Calculated properties

crystal  symmetry  functional  energy of formation [eV/atom]  experimental value
K$_2$SrCeTe$_4$  P2/m, #10  r2SCAN+rVV10  -1.6  -
La$_2$Ir$_4$Ge$_3$Si  P-4m2, #115  DFT (r2SCAN)  -0.9  -
YAu$_2$InGa  P4/nmm, #129  DFT (r2SCAN)  -0.6  -
Ca4PbS5  C2/m  DFT (r2SCAN)  -2.1  -
PdPt$_3$In  Pnma, #62  DFT (r2SCAN)  -0.4  -
NaBH$_4$  Pnma, #62  DFT (r2SCAN)  -0.4  NaBH4 (Fm-3m): formation enthalpy = -183.4 kJ/mol, or -0.3168 eV/atom (powder, 298.15 K, calorimetry of hydrolysis in aqueous HCl)
Y$_2$Sc$_2$C$_3$  C2/m, #12  DFT (r2SCAN)  -0.5  -
KAgPtF$_6$  P-31c, #163  DFT (r2SCAN)  -1.9  -